First-principles data

formula; symmetry; case; experimental value; functional; remark; result
(110) V3Al surface; P4/mmm; d_slab = 6.5 Å; -; HSE06; -; DOS within ~0.2 eV of EF 0.716 states/eV per atom
LaZnAl; Pnma; (110) surface, 7.9 Å film; -; HSE06; -; calculated E_gap 0.0 eV
MoReS3Se; P2/m; sheet, 1 layer; -; rVV10; -; cleaving energy 0.5 J/m2
GaSc2N3; Imm2; -; -; PBEsol; doubtful: it relaxed to a cell whose proportions differ from the given one's by over 8%; V/N 13 A^3/atom
SrPdRuGe2; I-4m2; neutral missing Ru atom (v_Ru), cell size N_atoms = 25; -; r2SCAN; -; DOS within ~0.4 eV of EF 0.378 states/eV per atom
Ca2AgIn; Pmma; (001) surface, 10.5 Å film; -; r2SCAN; doubtful; DOS within ~0.2 eV of EF 0.717 states/eV per atom
Ru4Ir; R-3m; neutral N interstitial, 35-atom cell, Ru-rich; -; r²SCAN+D3(BJ)-ATM+SOC; -; formation enthalpy 0.5 eV
Mg4Pd2GaAl; P-6m2; -; -; PET-OMAD-S (machine-learned potential); without LO-TO splitting; highest optical phonon frequency at Γ 313 cm⁻¹
ordered In0.2Ga0.8N; Cm; neutral missing N atom (v_N) (site 4 of 5), cell size N_atoms = 30; In0.2Ga0.8N (alloy, P63mc): band gap = 2.58 eV (film, 51 nm, band-edge photoluminescence peak); HSE06; -; "calculated largest spacing between adjacent energy levels near the Fermi level 2.711 eV; calculated ε(lowest unoccupied) − ε(highest occupied) 0.000 eV"
(101) Zr3Pd2Al surface; P4/mmm; d_slab = 11.7 Å; -; optB88-vdW; -; DOS within ~0.2 eV of EF 0.819 states/eV per atom
NiAl2O4; I41/amd; Ti at the Ni position (Ti_Ni), substitution level 1/4; -; r2SCAN; -; "DOS within ~0.4 eV of EF 0.224 states/eV per atom; spin polarization near the Fermi level -49.26 %; net magnetic moment of the simulation cell (spin only) 5.432 Bohr magnetons; maximum site-projected spin moment 1.485 Bohr magnetons"
LaZn2Al2; I4/mmm; -; -; r2SCAN; -; DOS within ~0.4 eV of EF 0.298 states/eV per atom